Simulation summary

In the lab, Ba5In4Te4S7 (Imm2) shows a band gap of 2.13 eV (optical absorption edge).
Task: estimate the HSE06 result for Ba5In4Te4S7 in Imm2.
Answer: computed band gap 2.09 eV

As measured, BiGaTeO6 (P312) has a band gap of 3.49 eV (298 K, UV-vis diffuse reflectance).
Q: What does r2SCAN give for BiGaTeO6 in P312?
A: The computed band gap is 2.84 eV.

Measurements on Hg0.25Cd0.75Te (alloy, F-43m) find an optical gap of 1.03 eV (film, electrodeposited, annealed at 300 C, optical absorption).
Q: What does DD-RSH-CAM with spin-orbit coupling give for ordered Hg0.25Cd0.75Te in P-43m?
A: The computed band gap is 1.15 eV.

Task: estimate the HSE06 result for Nd2O2(CO3) in Cmcm (remark: 4f levels left out).
Answer: computed band gap 5.53 eV

Task: estimate the HSE06 result for MgBe2Se3 in Cc.
Answer: computed band gap 3.56 eV

Task: estimate the r2SCAN+rVV10 result for RbKSn2O3 in R-3m.
Answer: computed band gap 1.28 eV

Q: What does r2SCAN+U give for Ca4MnO5 in C2/m?
A: The computed band gap is 3.46 eV.

Task: estimate the HSE06 result for ordered AlSb0.75As0.25 in P-43m.
Answer: computed band gap 1.42 eV

Q: What does HSE06 give for Y2PbTe in R-3m?
A: The computed band gap is 0.00 eV.

Task: estimate the HSE06 result for Cu2ZnSiSe2S2 in C2.
Answer: computed band gap 2.42 eV

Q: What does r2SCAN give for ErAuAl4Ge2 in R-3m (remark: 4f levels left out)?
A: The computed band gap is 0.00 eV.

Q: What does HSE06+D3 give for AgZn2GaTe4 in I-42m?
A: The computed band gap is 1.87 eV.

In the lab, CuGaS1.5Se0.5 (alloy, I-42d) shows an optical gap of 2.14 eV (absorption).
Q: What does HSE06 give for Cu2Ga2SeS3 in C2?
A: The computed band gap is 1.93 eV.

As measured, Ga8O5(BO4)(BO3)3 (C2/m) has a band gap of 4.46 eV (powder, hydrothermal synthesis).
Task: estimate the HSE06 result for Ga8O5(BO4)(BO3)3 in Cm.
Answer: computed band gap 4.82 eV

Q: What does HSE06 give for Sr2GaTaO6 in P4/mcc?
A: The computed band gap is 4.75 eV.

Q: What does HSE06 give for Sc2SiSe in I41/amd?
A: The computed band gap is 0.00 eV.

Task: estimate the r2SCAN+U result for Ag2GaCrO4 in P2/m.
Answer: computed band gap 1.50 eV

Task: estimate the HSE06 result for laurionite-type Ba(OH)I.
Answer: computed band gap 5.17 eV

As measured, Sr2SiS4 (monoclinic P21/m) has a band gap of 4.35 eV (powder, diffuse reflectance).
Task: estimate the r2SCAN+rVV10 result for Sr2SiS4 in P21.
Answer: computed band gap 3.39 eV

Task: estimate the HSE06 result for sinoite (Si2ON2).
Answer: computed band gap 6.70 eV

Q: What does HSE06 give for α-Eu2GeS4?
A: The computed band gap is 2.00 eV.

Task: estimate the r2SCAN result for Lu2TiO5 in Ama2.
Answer: computed band gap 3.45 eV

Task: estimate the r2SCAN result for Pd3Te8 in R-3.
Answer: computed band gap 0.00 eV

Q: What does G0W0 with spin-orbit coupling give for Mg2GaSbN4 in Pc?
A: The computed band gap is 3.26 eV.